Simulation summary

With r2SCAN, we obtain for K3Ta3O6(BO3)2 (space group P-62m) a volume per atom of 13.1 Å3/atom. Experimentally, it has a volume of 13.02 Å³/atom (diffraction).
With HSE06, we obtain for half-Heusler IrZrAs a calculated band-gap energy of 1.07 eV.
Calculations on a (01-12)-oriented surface of AlScCO (space group R-3m) with r2SCAN yield a r2SCAN E_ads(H2, molecular) of -0.14 eV.
With HSE06, we obtain for zinc telluride (ZnTe) (space group F-43m) a calculated direct gap E_g^dir of 2.23 eV and a calculated E_g^SOC of 1.92 eV. In the lab, ZnTe (F-43m) shows a band gap of 2.26 eV (bulk) and a band gap of 2.2 eV (cubic, 298 K).